Calculated properties

At the PET-OMat-S (machine-learned potential) level, rock-salt TaC [Fm-3m] shows an atomic volume of 11.2 Å³/atom. In experiments on it, the volume is 11.04 Å³/atom (diffraction).
According to PET-MAD-S 1.6+D3(BJ) (machine-learned potential), ordered In₀.₅Ga₀.₅P₀.₅Sb₀.₅ [Pmm2, orthorhombic] has an atomic volume of 26.6 Å³/atom.
At the LDA level, AlB3N4 [P-4m2] (-1.5% biaxial strain in the (110) plane) shows an atomic volume of 6.6 Å³/atom.
At the PBEsol level, ordered Mg₀.₅Zn₀.₅O [P4̄m2, tetragonal] shows an atomic volume of 11.8 Å³/atom.
According to LDA, α-Al2O3 [R-3c] (-1.2% biaxial strain in the (0001) plane) has an atomic volume of 8.3 Å³/atom. As measured, unstrained Al2O3 (R-3c) has a volume of 8.50 Å³/atom (diffraction).
According to PBEsol, ordered In₀.₅Al₀.₅Sb [P3m1, trigonal] has an atomic volume of 31.9 Å³/atom.
At the PBE level, Ga₄NAs₃ [Cmmm, orthorhombic] shows an atomic volume of 17.4 Å³/atom.
At the bond-order (force field) level, zinc telluride (biaxially strained by +0.8% in the (001) plane) shows an atomic volume of 27.6 Å³/atom. In the lab, unstrained ZnTe (F-43m) shows a volume of 28.08 Å³/atom (diffraction).
According to RPBE, Sr₂TiNbO₆ [P4/mmm, tetragonal] (biaxially strained by -2% in the (001) plane) has an atomic volume of 12.7 Å³/atom.
At the PBE+rVV10L level, tantalum [Im3̄m, cubic] shows an atomic volume of 18.1 Å³/atom. Experiment gives Ta (Im-3m) a volume of 18.06 Å³/atom (diffraction).
At the PBE level, Cr₂MoN₃ [Immm, orthorhombic] shows an atomic volume of 9.3 Å³/atom.
According to vdW-DF-cx, TiWSi4 [Amm2] has an atomic volume of 14.1 Å³/atom.